DFT results

Crystal	Symmetry	System	Functional	Computed Eg^dir [eV]	expt.
InScN2	P-4m2	-	PW91+SOC	1.946	-
antifluorite Li2S	-	+4.5% shear deformation between [110] and [001]	DFT-HSE06	5.331	-
rock-salt SrTe	Fm-3m	-0.8% biaxial strain in the (001) plane	GLLB-SC	3.958	unstrained SrTe (Fm-3m): smallest direct gap = 3.6 eV (optical spectroscopy)
trigonal C2HfSi	P3m1, trigonal	-	DFT-PBEsol	1.319	-
trigonal B2NP	P3m1, trigonal	at 3 GPa	DFT-HSE06	1.956	-
tetragonal AlGa2InP4	P-4m2, tetragonal	-	GW (G0W0@PBE)	1.993	-
half-Heusler GeNiTi	F-43m, cubic	-	DFT-PBEsol	1.355	-
cubic AsGa	-	(111) plane strained biaxially by +1.5%	HSE06@PBE	0.730	unstrained AsGa (cubic, F-43m): band gap = 1.4 eV (298 K)
zinc-blende CdTe	F-43m, cubic	uniaxially strained by +1.6% along [110]	r2SCAN+D3(BJ)	1.153	unstrained CdTe (zincblende, F-43m): band gap = 1.56 eV (300 K)
niningerite (MgS)	-	(001) plane strained biaxially by -1%	DFT-PBEsol	3.780	-
tetragonal Cd2MgTe3	I-4m2, tetragonal	-	DFT-PBE	1.124	-
rock-salt FK	-	-	PBE0	9.136	band gap = 10.7 eV (rocksalt)
CaMg2As2	P-3m1	at 4 GPa	GW (G0W0@PBE)	2.794	-
rhombohedral AlBP2	R3m, rhombohedral	uniaxially strained by +1% along [11-20]	DFT-r2SCAN	1.680	-
BeZnSeTe	P3m1	-	HSE06@PBE	2.203	-
tetragonal AlN2Sc	P4/mmm, tetragonal	uniaxially strained by +2.4% along [110]	GW (G0W0@PBE)	1.733	-
cubic BaF3Li	Pm-3m, cubic	-	PBE0@PBE	9.684	optical gap = 10.08 eV (single crystal, VUV absorption edge)
β-cristobalite SiO2	I-42d	-	HSE06@PBE	7.691	SiO2 (P42/mnm): optical gap = 8.75 eV (single crystal, 290 K, optical absorption threshold)
α-GeTe	R3m	+2% biaxial strain in the (0001) plane, other dimensions held	rSCAN	0.929	-
zinc-blende AgI	-	-	HSE03	2.283	band gap = 2.8 eV (zincblende)
ZnSiN2	P3m1	+1% biaxial strain in the (0001) plane	mBJ	1.262	-
hexagonal SZn	-	+2.4% uniaxial deformation along [0001], cell otherwise fixed	DFT-PBEsol	1.978	unstrained SZn (2H, P63mc): band gap = 3.91 eV (2 K, gap at Gamma)
cubic Mg2Si	Fm-3m, cubic	-	SCAN	2.486	smallest direct gap = 2.17 eV
orthorhombic BN	Fmm2, orthorhombic	at 1 GPa	HSE06@PBE	5.905	BN (hexagonal (layered), P63/mmc): smallest direct gap = 6.42 eV (film, 300 K, photocurrent excitation spectroscopy)
Al2PSb	P-4m2	-0.75% uniaxial strain along [001]	DFT-HSE06	1.221	-
trigonal Bi2CaMg2	P-3m1, trigonal	-	HSE06@PBE	1.163	-
cubic Cu2O	Pn-3m, cubic	at 8 GPa	DFT-PBEsol	0.687	Cu2O (cubic, Pn-3m) at ambient pressure: band gap = 2.17 eV (298 K)
hexagonal CSi	P-6m2, hexagonal	-	DFT-HSE06	2.637	CSi (3C, F-43m): smallest direct gap = 6.0 eV (298 K)
zinc-blende AlAs	F-43m, cubic	at 1 GPa	GW (G0W0@PBEsol)	3.021	AlAs (zincblende, F-43m) at ambient pressure: smallest direct gap = 3.0 eV
rhombohedral Ca2ClN	R-3m, rhombohedral	same cell size and shape as Sr2NCl	DFT-HSE06	3.170	-
wurtzite AlN	-	-	PBE0	6.425	band gap = 6.2 eV (2H, direct)
GaAlN2	P4/mmm	-	HSE06@PBE	3.447	-